First-principles data

| Crystal | Symmetry | Case | experiment | Functional | Remark | Result |
|---|---|---|---|---|---|---|
| Na2NiF6 | Fm-3m | - | - | DFT (PBE) | - | a 7.688 Å; theoretical density 3.196 g/cm^3; average nearest-neighbor distance 2.005 Å |
| TaSbCl | P3m1 | at 4 GPa | - | PBE+D3(BJ) | - | average volume per atom 20.1 Å³/atom |
| InGa4AlN6 | R3 | - | - | DFT (PBEsol) | - | theoretical bandgap 1.69 eV |
| ordered Sc0.75Al0.25N | Cmmm | -1.6% biaxial strain in the (001) plane | - | RPBE | - | average volume per atom 10.7 Å³/atom |
| rock-salt rubidium chloride | - | - | RbCl (Fm-3m): highest zone-centre phonon = 118 cm⁻¹ (film, far-infrared transmission) | RPBE | without LO-TO splitting | highest phonon wavenumber at q = 0 (without LO–TO splitting) 84 cm^-1 |
| Mo3Co3C | Fd-3m | - | - | DFT (PBE) | - | average volume per atom 12.0 Å³/atom |
| HfTiO4 | P-4m2 | - | - | HSE06 hybrid DFT | - | theoretical E_g (direct) 3.915 eV |
| ScLuAl2O6 | P21/c | - | - | r2SCAN meta-GGA | - | average volume per atom 11.1 Å³/atom |
| In3GaP3As | Pmm2 | on the lattice of In3GaP3Sb | - | DFT (PBEsol) | - | average nearest-neighbor distance 2.517 Å; mean bond length between the As site and its 4 nearest neighbours 2.643 Å |
| rock-salt titanium(III) nitride | Fm-3m | -1.5% biaxial strain in the (001) plane | unstrained TiN (cubic, Fm-3m): density = 5.4 g/cm³ (293 K) | DFT (PBEsol) | - | theoretical density 5.660 g/cm^3; average nearest-neighbor distance 2.071 Å; distance from titanium to the closest atom in its first coordination shell 2.071 Å; longest Ti–neighbour distance in the first coordination sphere 2.117 Å; out-of-plane strain normal to (001) 0.680 % |
| 2H-LiNbS2 | - | - | - | HSE06@PBE | - | theoretical bandgap 1.08 eV |
| Sn2GeS3 | P-3m1 | - | - | AM05 | - | ΔE_f -0.44 eV per atom |
| RuNiSi2 | P21 | +2% biaxial strain in the (001) plane, other dimensions held | - | DFT (PBEsol) | - | average nearest-neighbor distance 2.382 Å; distance from nickel to the closest atom in its first coordination shell 2.356 Å; longest Ni–neighbour distance in the first coordination sphere 2.931 Å |
| Al4P2AsSb | Pmm2 | -1.5% uniaxial strain along [001] | - | DFT (PBEsol) | - | strain energy per atom 1.135 meV per atom; stress along the uniaxial loading direction (positive for tension) -1.012 GPa |
| BaSrNb2O6 | P4/mmm | - | - | DFT (PBE) | doubtful | density of states within about 0.2 eV of the Fermi energy 0.263 states/eV per atom |
| L12 La3In | - | +2% biaxial strain in the (110) plane | - | r2SCAN meta-GGA | - | density of states within about 0.2 eV of the Fermi energy 1.381 states/eV per atom; strain energy per atom 5.641 meV per atom; avg. in-plane stress (+ = tension) 1.387 GPa |